Computed values

formula  space group  case  theory  atomic volume [A^3/atom]  measured
orthorhombic Mn2Sr2O5  Pbam  -  r2SCAN meta-GGA  12.5  volume 12.58 Å³/atom (diffraction)
orthorhombic W5Ta6Ti  Immm  -  r2SCAN meta-GGA  16.9  -
β-V3S  -  -  r2SCAN meta-GGA  12.4  V3S (I-42m): volume 12.86 Å³/atom (diffraction)
trigonal Co4H  P-3m1  -  r2SCAN meta-GGA  8.9  -
La2Ni5B4  C2/m  -  r2SCAN meta-GGA  12.6  volume 13.41 Å³/atom (diffraction)
L10 PtPd  -  -  r²SCAN+rVV10  14.9  -
HgZrS2  P-1  -  rev-vdW-DF2  25.4  -
orthorhombic Sc2S3  Fddd  -  r²SCAN+rVV10  21.1  -
tetragonal Co2YB2C  I4/mmm  -  r2SCAN meta-GGA  10.7  -
rhombohedral Ga2Zn3Se6  R3  -  HSE06 hybrid DFT  24.4  -
zinc blende InN  -  -  r2SCAN meta-GGA  15.6  InN (P63mc): volume 15.39 Å³/atom (diffraction)
Cd2ZnSe3  Imm2  -  r2SCAN meta-GGA  26.6  -
cubic Ga3Pt3Mg  Ia-3d  -  r2SCAN meta-GGA  16.0  -
chalcopyrite CdGeP2  -  -  HSEsol  21.9  volume 22.15 Å³/atom (diffraction)
tetragonal FeLaBaO4  I4mm  -  HSE06 hybrid DFT  14.6  -
tetragonal MgAg2GeS4  P-42m  -  r2SCAN meta-GGA  22.4  -
LaRhTeO6  P-31c  -  r2SCAN meta-GGA  13.7  -
triclinic TaIBr4  P-1  -  r2SCAN meta-GGA  36.0  -
TlSbTeO6  Imma  no spin  r2SCAN meta-GGA  14.6  -
BaGa2I6  R3  -  r²SCAN+rVV10  43.4  -
monoclinic Mo3Li4O8  C2  -  r²SCAN+U  10.8  -
monoclinic Ta2ThO7  C2/m  -  r2SCAN meta-GGA  12.5  -
Mg16Al12Sn  I-43m  -  r2SCAN meta-GGA  19.8  -
Rb2HfO3  Pnma  -  r2SCAN meta-GGA  19.3  -
tetragonal W4Ta5  I4/mmm  -  r²SCAN+rVV10  16.8  -
Ba5SiI4  I4/m  -  r2SCAN meta-GGA  43.0  -
rhombohedral NbHf3C4  R-3m  -  r2SCAN meta-GGA  12.2  -
orthorhombic SnGeO4  Cmmm  -  r2SCAN meta-GGA  10.7  -
tetragonal VSr2O4  I4/mmm  -  r2SCAN meta-GGA  13.1  -
tetragonal ZrLa4N5  I4  -  r2SCAN meta-GGA  17.2  -
orthorhombic Zr2BN  Cmcm  -  r2SCAN meta-GGA  12.9  -
cubic Zn16Cu7Hf6  Fm-3m  -  r2SCAN meta-GGA  14.6  -